TlGeBr3 (R-3, #148) by PBE => E_f -0.71 eV atom⁻¹
KHCl2 (R-3m, #166) by r2SCAN+rVV10 => E_f -1.44 eV atom⁻¹
K2Si4O9 (C2) by r2SCAN => E_f -2.84 eV atom⁻¹ [expt.: K2Si4O9 (β): formation enthalpy = -4330.4 kJ/mol (298 K)]
MoO3 (I4mm) by r2SCAN+D4 => E_f -1.97 eV atom⁻¹ [expt.: MoO3 (orthorhombic MoO3 type, Pnma): formation enthalpy = -180.3 kcal/mol (298 K)]
Sr2OI2 (Ibam, #72) by r2SCAN+rVV10 => E_f -2.43 eV atom⁻¹
TlSbS2 (C2/c) by r2SCAN => E_f -0.40 eV atom⁻¹
Pd3Th (Pm-3m, #221) by r2SCAN => E_f -0.91 eV atom⁻¹ [expt.: Pd3Th (P63/mmc): formation enthalpy = -344.4 kJ/mol (high-temperature direct synthesis calorimetry)]
LiRe2Al4 (I4/mmm) by PBEsol => E_f -0.17 eV atom⁻¹
PbICl3 (C2/m, #12) by r2SCAN+rVV10 => E_f -0.93 eV atom⁻¹
BiAuSr2 (Fm-3m, #225) by r2SCAN+rVV10 => E_f -0.97 eV atom⁻¹
PbBr6 (C2/m) by r2SCAN => E_f -0.39 eV atom⁻¹
GaCuGe2P4 (Pc, #7) by r2SCAN => E_f -0.24 eV atom⁻¹
IrBr2F2 (Cmmm, #65) by rev-vdW-DF2 => E_f -0.91 eV atom⁻¹
Ta4HfN3 (R-3m, #166) by PBE => E_f -1.00 eV atom⁻¹
ScCrC2 (P63/mmc) by PBE => E_f -0.35 eV atom⁻¹
PtYP (P-6m2, #187) by HSE06 => E_f -1.55 eV atom⁻¹
Ni3KCsAs3 (Amm2, #38) by r2SCAN+rVV10 => E_f -0.41 eV atom⁻¹
IrTi3B4 (Pmmm, #47) by r2SCAN => E_f -1.07 eV atom⁻¹
CuSiP2 (I-42d, #122) by r2SCAN => E_f -0.17 eV atom⁻¹
ZnCa2P2 (Pmmn, #59) by r2SCAN => E_f -1.13 eV atom⁻¹
BaNaBN2 (P4/nmm, #129) by r2SCAN => E_f -1.01 eV atom⁻¹
LiAlSi (P4/nmm) by PBEsol => E_f -0.15 eV atom⁻¹
K3Sb (P63/mmc) by r2SCAN+rVV10 => E_f -0.55 eV atom⁻¹ [expt.: formation enthalpy = -188 kJ/mol (hexagonal DO18, 298 K)]
Ti2Na2O5 (C2/m, #12) by r2SCAN => E_f -2.86 eV atom⁻¹ [expt.: Ti2Na2O5 (phase not stated): formation enthalpy = -2539.7 kJ/mol, or -2.9247 eV/atom (298 K)]